With evGW0@PBEsol, we obtain for Ba2TaNO3 (Cmcm) a computed E_g^dir of 2.068 eV.
With rSCAN, we obtain for Mg2TeO5 (Cmcm) (remark: doubtful: it includes the strain energy of another functional's geometry) a formation enthalpy of -2.17 eV atom⁻¹.
Calculations on Sb2Al2PAs3 (R3m) with r2SCAN meta-GGA yield a computed band gap of 0.00 eV.
Calculations on elpasolite CLLC with evGW@r2SCAN yield a computed band gap of 8.62 eV.
Calculations on In4AlP4Sb (Imm2) (+1.5% uniaxial strain parallel to [010]) with GFN1-xTB (tight binding) yield an E_strain of 1.029 meV per atom and a σ_uniaxial (tensile > 0) of 0.863 GPa.
With vdW-DF-cx, we obtain for RuCuAl (P4/nmm) an electronic DOS in a window of about ±0.2 eV centered on the Fermi energy of 0.749 states/eV per atom.
With r2SCAN meta-GGA, we obtain for InGa2As3 (P63mc) a formation enthalpy of -0.40 eV atom⁻¹.
With DFT (PBEsol), we obtain for In4PAsSb2 (P-42m) a polycrystalline shear modulus in the Voigt-Reuss-Hill approximation of 23.66 GPa, an isotropic Young's modulus in the Voigt–Reuss–Hill (VRH) scheme of 61.36 GPa, a second-order elastic constant C11 of 71.51 GPa, a second-order elastic constant C12 of 39.77 GPa, a second-order elastic constant C13 of 39.63 GPa and a second-order elastic constant C33 of 71.58 GPa.
Calculations on GaAl7P8 (P3m1) with DFT (PBEsol) yield a mean atomic volume of 20.4 Å³ per atom.
Calculations on stannite-type silver zinc tin sulfide (under biaxial strain of -1% in the (110) plane) with PET-OMAD-S (machine-learned potential) yield an E_strain of 1.359 meV per atom and a ⟨σ_∥⟩ (tension positive) of -0.989 GPa.
Calculations on half-Heusler MgPtSb with HSE06 hybrid DFT yield a computed band gap of 0.00 eV.
With HSE06 hybrid DFT, we obtain for KNbSe3 (R-3) a computed band gap of 1.64 eV.
With r2SCAN+rVV10, we obtain for Sr2MnSO6 (Fm-3m) (remark: not the ground state; doubtful: it includes the strain energy of another functional's geometry) a formation enthalpy of -2.25 eV atom⁻¹.
With PET-MAD-S 1.6 (machine-learned potential), we obtain for RbMgSb (P4/nmm) (remark: without LO-TO splitting) a top zone-centre optical mode of 257 cm^-1.
Calculations on PdCuNiSn2 (P3m1) with HISS yield a lowest q = 0 optical phonon frequency ν_opt (minus sign if imaginary) of 92.79 cm^-1.
With HSE06 hybrid DFT, we obtain for NbVFe (Imma) (at the lattice parameters of NbMnFe) a lowest q = 0 optical phonon frequency ν_opt (minus sign if imaginary) of 109.6 cm^-1.
Calculations on Rb2SnTeO6 (R3) with SevenNet-l3i5 (machine-learned potential) yield a lowest q = 0 optical phonon frequency ν_opt (minus sign if imaginary) of 85.43 cm^-1.
With DFT (PBEsol), we obtain for MnFePd (I4mm) (remark: not the ground state; doubtful: the cells may be in different spin or electronic states, so their differences needn't come from the stated change; without LO-TO splitting) a top zone-centre optical mode of 277 cm^-1.
With r2SCAN meta-GGA, we obtain for PtAl4 (I4/mmm) a formation enthalpy of -0.40 eV atom⁻¹.
With HSE06 hybrid DFT, we obtain for MgHfPtZn (F-43m) (under biaxial strain of +0.75% in the (001) plane) an electronic DOS in a window of about ±0.2 eV centered on the Fermi energy of 0.362 states/eV per atom, a ⟨v_F⟩ of 5.054 10⁵ m/s, an E_strain of 0.740 meV per atom and a ⟨σ_∥⟩ (tension positive) of 0.909 GPa.
With HSE06 hybrid DFT, we obtain for Y4AsS3 (I4/mmm) a formation enthalpy of -2.13 eV atom⁻¹.
Calculations on CdAlSbSe (R3m) with PET-OMAD-S (machine-learned potential) yield a formation enthalpy of -0.38 eV atom⁻¹.
Calculations on MgScNO (P4/mmm) (-1.2% uniaxial strain parallel to [001]) with PET-MAD-S 1.6 (machine-learned potential) yield a mean atomic volume of 10.4 Å³ per atom.
With DFT (PBEsol), we obtain for Y2CN2O2 (P-3m1) a lowest q = 0 optical phonon frequency ν_opt (minus sign if imaginary) of 120.4 cm^-1, an average κ_L at room temperature of 9.225 W/mK, a phonon thermal conductivity κ_ph in the plane normal to c at room temperature of 10.65 W/mK, a c-axis component of the lattice thermal conductivity tensor at room temperature of 6.364 W/mK and a κ_l,avg (300 K, no isotope scattering) of 9.228 W/mK.
Calculations on Ca2Ga2Al2Se3S5 (P1) with r2SCAN meta-GGA yield a mean atomic volume of 24.0 Å³ per atom.
With r2SCAN meta-GGA, we obtain for gold (R-3m) an electronic DOS in a window of about ±0.2 eV centered on the Fermi energy of 0.279 states/eV per atom, a ⟨v_F⟩ of 13.63 10⁵ m/s, a polycrystalline shear modulus in the Voigt-Reuss-Hill approximation of 21.52 GPa, an isotropic Young's modulus in the Voigt–Reuss–Hill (VRH) scheme of 61.68 GPa, a VRH Poisson's ratio of 0.433 and a longitudinal acoustic velocity (polycrystalline average) of 3.130 km/s. Experimentally, Au (Fm-3m) has a Poisson's ratio of 0.44 (polycrystal, 295 K) and a longitudinal speed of sound of 3240 m/s (293 K, hard drawn). Experimentally, Au (fcc, Fm-3m) has a shear modulus of 27 GPa and a Young's modulus of 78.5 GPa (hard-drawn metal).
With HSE06 hybrid DFT, we obtain for CdPt5P (P4/mmm) (at the lattice parameters of MgPt5P) (remark: without LO-TO splitting) a top zone-centre optical mode of 352 cm^-1.
With OFR2, we obtain for WSn2 (I4/mcm) an electronic DOS in a window of about ±0.2 eV centered on the Fermi energy of 0.451 states/eV per atom.
With DFT-LDA, we obtain for CuScCl4 (I-4) an electron effective mass of 1.94 m_0.
Calculations on indium vanadate (I41/a) with HSE06 hybrid DFT (remark: without LO-TO splitting) yield a top zone-centre optical mode of 864 cm^-1. In the lab, InVO4 (Cmcm) shows a highest zone-centre phonon of 918 cm⁻¹ (Raman).
Calculations on aluminum monotelluride (P63/mmc) with rev-vdW-DF2 yield a mean atomic volume of 30.3 Å³ per atom.
Calculations on V2NiSi2 (P4/mbm) with DFT (PBEsol) yield a mean atomic volume of 12.3 Å³ per atom.